[DD-r²SCANH] C6H2Br2N2O (#19), at 4 GPa: calculated energy gap = 3.48 eV
[DFT-PBEsol] Hf2NiCu3AlGa (#156), at 7.5 GPa: calculated energy gap = 0.00 eV
[DFT-HSE06] ZrGe2 (P6222): calculated energy gap = 0.00 eV; vs measured: ZrGe2 (oC12 (ZrSi2), Cmcm): band gap = 0 eV (a metal, no gap)
[DFT-HSE06] zircon-type LuVO4 (I41/amd), +1% uniaxial strain along [110], other dimensions held: calculated energy gap = 4.44 eV; vs measured: unstrained LuVO4 (I41/amd): band gap = 3.87 eV (luminescence excitation spectra)
[AM05] Hf2SiNi4Ge4 (#71): calculated energy gap = 0.00 eV
[mTASK] MgLu2B6 (P63/mmc): calculated energy gap = 0.00 eV
[DFT-HSE06] α-BaCu2Se2: calculated energy gap = 1.73 eV; vs measured: band gap = 1.63 eV (diffuse reflectance)
[HISS] MnAuNiAl (#47) (remark: not the ground state; doubtful: it relaxed to a cell whose proportions differ from the given one's by over 8%): calculated energy gap = 0.00 eV
[DSH] C14H12N2Se4 (P-1), at 2 GPa: calculated energy gap = 1.60 eV
[LDA+U] Ca2HfTiO6 (#87): calculated energy gap = 3.32 eV
[GW (G0W0@r²SCAN)] Ga5Al3Te3Se5 (#156), at 1 GPa: calculated energy gap = 1.35 eV
[mBJ] MgAg2MnO4 (#10): calculated energy gap = 1.41 eV
[HSE12s] Ge2Ga2S5 (#164): calculated energy gap = 0.00 eV
[DFT (LDA)] Co3Pd5 (#123): calculated energy gap = 0.00 eV
[vdW-DF3-opt1] CrMn2 (#227): calculated energy gap = 0.00 eV
[HSE12s] MnGe (P213), +3% uniaxial strain along [001], other dimensions held: calculated energy gap = 0.00 eV; vs measured: unstrained MnGe (P213): band gap = 0 eV (a metal, no gap)